Calculated properties

[GGA-PBEsol] NbTiMo2 [Cmmm]: Poisson's ratio (Hill average) = 0.352, longitudinal speed of sound in a polycrystal = 5.872 km/s, transverse speed of sound in a polycrystal = 2.802 km/s, elastic Debye temperature = 373.6 K
[GGA-PBEsol] Cr3Si-type Ti3Pt: Poisson's ratio (Hill average) = 0.334, longitudinal speed of sound in a polycrystal = 5.326 km/s, transverse speed of sound in a polycrystal = 2.662 km/s, elastic Debye temperature = 357.2 K
[GGA-PBEsol] rocksalt SrTe [Fm-3m]: Poisson's ratio (Hill average) = 0.246, longitudinal speed of sound in a polycrystal = 3.621 km/s, transverse speed of sound in a polycrystal = 2.103 km/s, elastic Debye temperature = 210.3 K
[GGA-PBEsol] B1 AgCl: Poisson's ratio (Hill average) = 0.435, longitudinal speed of sound in a polycrystal = 3.390 km/s, transverse speed of sound in a polycrystal = 1.151 km/s, elastic Debye temperature = 143.2 K [measured: Poisson's ratio 0.41 (cerargyrite), longitudinal speed of sound 3.114 km/s (rock salt, 295 K, Hill average of single-crystal elastic constants, ultrasonic pulse), transverse speed of sound 1.206 km/s (rock salt, 300 K, Hill average of single-crystal constants, ultrasonic pulse), Debye temperature 180 K (calorimetric, Debye fit near T = 0.3 theta)]
[GGA-PBEsol] B1 CaSe: Poisson's ratio (Hill average) = 0.227, longitudinal speed of sound in a polycrystal = 5.020 km/s, transverse speed of sound in a polycrystal = 2.983 km/s, elastic Debye temperature = 335.2 K
[DFT-LDA] C15 HfNi2: Poisson's ratio (Hill average) = 0.305, longitudinal speed of sound in a polycrystal = 5.201 km/s, transverse speed of sound in a polycrystal = 2.754 km/s, elastic Debye temperature = 391.0 K
[GGA-PBEsol] bromargyrite (AgBr), at a pressure of 2 GPa: Poisson's ratio (Hill average) = 0.415, longitudinal speed of sound in a polycrystal = 3.319 km/s, transverse speed of sound in a polycrystal = 1.264 km/s, elastic Debye temperature = 152.2 K [measured: AgBr (Fm-3m) at ambient pressure: Poisson's ratio 0.401 (treated as isotropic solid), longitudinal speed of sound 2.9 km/s, Debye temperature 140 K (calorimetric, Debye fit near T = 0.3 theta)]
[GGA-PBEsol] AlBN2 [P-4m2], -2% biaxial strain in the (110) plane: Poisson's ratio (Hill average) = 0.242, longitudinal speed of sound in a polycrystal = 12.41 km/s, transverse speed of sound in a polycrystal = 7.233 km/s, elastic Debye temperature = 1200 K
[DFT-LDA] ZnTe [F-43m]: Poisson's ratio (Hill average) = 0.296, longitudinal speed of sound in a polycrystal = 3.921 km/s, transverse speed of sound in a polycrystal = 2.111 km/s, elastic Debye temperature = 233.6 K [measured: Poisson's ratio 0.3, longitudinal speed of sound 3.8 km/s (298 K), Debye temperature 225 K (cubic, single crystal)]
[GGA-PBEsol] W2IrPt [Pmm2]: Poisson's ratio (Hill average) = 0.261, longitudinal speed of sound in a polycrystal = 5.374 km/s, transverse speed of sound in a polycrystal = 3.055 km/s, elastic Debye temperature = 411.4 K
[GGA-PBEsol] α-CsCl, at a pressure of 3 GPa: Poisson's ratio (Hill average) = 0.275, longitudinal speed of sound in a polycrystal = 3.506 km/s, transverse speed of sound in a polycrystal = 1.954 km/s, elastic Debye temperature = 208.6 K [measured: CsCl (CsCl type, Pm-3m) at ambient pressure: longitudinal speed of sound 2.809 km/s (298 K, Hill average from single-crystal constants, ultrasonic pulse), transverse speed of sound 1.586 km/s (298 K, Hill average from single-crystal constants, ultrasonic pulse), Debye temperature 160.5 K (298 K, from elastic constants, Hill average from single-crystal constants); CsCl (cubic, Pm-3m) at ambient pressure: Poisson's ratio 0.27 (polycrystal, 293 K)]
[GGA-PBEsol] β-SiC, at a pressure of 8 GPa: Poisson's ratio (Hill average) = 0.195, longitudinal speed of sound in a polycrystal = 12.37 km/s, transverse speed of sound in a polycrystal = 7.615 km/s, elastic Debye temperature = 1162 K [measured: SiC (3C (β), F-43m) at ambient pressure: Poisson's ratio 0.14; SiC (3C, F-43m) at ambient pressure: Debye temperature 1200 K (300 K); SiC (cubic, F-43m) at ambient pressure: longitudinal speed of sound 11.2 km/s; SiC (phase not stated) at ambient pressure: transverse speed of sound 7.27 km/s]
[GGA-PBEsol] antifluorite Li2S, at a pressure of 15 GPa: Poisson's ratio (Hill average) = 0.299, longitudinal speed of sound in a polycrystal = 8.492 km/s, transverse speed of sound in a polycrystal = 4.543 km/s, elastic Debye temperature = 660.1 K
[GGA-PBE] rocksalt NaH, at a pressure of 12 GPa: Poisson's ratio (Hill average) = 0.274, longitudinal speed of sound in a polycrystal = 7.561 km/s, transverse speed of sound in a polycrystal = 4.221 km/s, elastic Debye temperature = 638.7 K
[GGA-PBEsol] cubic Na2S, at a pressure of 1.5 GPa: Poisson's ratio (Hill average) = 0.272, longitudinal speed of sound in a polycrystal = 5.591 km/s, transverse speed of sound in a polycrystal = 3.131 km/s, elastic Debye temperature = 370.6 K
[GGA-PBEsol] zinc-blende AlP [F-43m]: Poisson's ratio (Hill average) = 0.275, Vickers hardness (empirical estimate) = 6.947 GPa, longitudinal speed of sound in a polycrystal = 7.931 km/s, transverse speed of sound in a polycrystal = 4.421 km/s, elastic Debye temperature = 536.0 K [measured: Knoop hardness 500 kgf/mm² (zincblende), Debye temperature 687 K (300 K)]
[GGA-PBEsol] rocksalt ScN [Fm-3m]: Poisson's ratio (Hill average) = 0.191, longitudinal speed of sound in a polycrystal = 9.978 km/s, transverse speed of sound in a polycrystal = 6.165 km/s, elastic Debye temperature = 905.2 K [measured: Debye temperature 721 K]
[GGA-PBEsol] half-Heusler LuPdSb: Poisson's ratio (Hill average) = 0.293, longitudinal speed of sound in a polycrystal = 4.122 km/s, transverse speed of sound in a polycrystal = 2.230 km/s, elastic Debye temperature = 263.6 K
[GGA-PBEsol] antifluorite Na2Se: Poisson's ratio (Hill average) = 0.247, longitudinal speed of sound in a polycrystal = 4.163 km/s, transverse speed of sound in a polycrystal = 2.414 km/s, elastic Debye temperature = 269.4 K
[GGA-PBEsol] rocksalt ZnO: Poisson's ratio (Hill average) = 0.336, longitudinal speed of sound in a polycrystal = 6.367 km/s, transverse speed of sound in a polycrystal = 3.167 km/s, elastic Debye temperature = 495.1 K [measured: ZnO (P63mc): longitudinal speed of sound 5.96 km/s (Voigt-Reuss-Hill average of measured elastic constants), transverse speed of sound 2.86 km/s (298 K); ZnO (wurtzite, P63mc): Debye temperature 416 K (calorimetric, low-temperature limit); ZnO (zincite, P63mc): Poisson's ratio 0.357 (polycrystal, 298 K, 99% dense, ultrasonic interferometry)]
[GGA-PBEsol] rock-salt TiC [Fm-3m]: Poisson's ratio (Hill average) = 0.215, longitudinal speed of sound in a polycrystal = 10.18 km/s, transverse speed of sound in a polycrystal = 6.136 km/s, elastic Debye temperature = 941.0 K [measured: Poisson's ratio 0.19 (face centered cubic), longitudinal speed of sound 10.09 km/s (ceramic, 96% dense, pulse-echo ultrasonic), transverse speed of sound 6.1 km/s (ceramic, 96% dense, pulse-echo ultrasonic), Debye temperature 940 K (from elastic constants, per gram-atom of alloy)]
[GGA-PBEsol] rocksalt LiCl [Fm-3m]: Poisson's ratio (Hill average) = 0.224, longitudinal speed of sound in a polycrystal = 5.564 km/s, transverse speed of sound in a polycrystal = 3.317 km/s, elastic Debye temperature = 432.0 K [measured: Poisson's ratio 0.248 (rock salt, 295 K, Hill average of single-crystal constants, ultrasonic pulse), longitudinal speed of sound 5.273 km/s (rock salt, 295 K, Hill average of single-crystal constants, ultrasonic pulse), transverse speed of sound 3.058 km/s (NaCl structure, polycrystal, derived from elastic constants and density, VRH average), Debye temperature 422 K]
[GGA-PBEsol] α-AlF3 [R-3c] (remark: doubtful): Poisson's ratio (Hill average) = -0.010
[PET-OMAD-S (machine-learned potential)] zincblende ZnS [F-43m]: Poisson's ratio (Hill average) = 0.308, longitudinal speed of sound in a polycrystal = 5.343 km/s, transverse speed of sound in a polycrystal = 2.813 km/s, elastic Debye temperature = 349.6 K [measured: Poisson's ratio 0.318 (isotropic average of measured elastic constants), longitudinal speed of sound 5.51 km/s (β), transverse speed of sound 2.776 km/s (295 K, Voigt-Reuss-Hill average of measured elastic constants), Debye temperature 310 K (sphalerite)]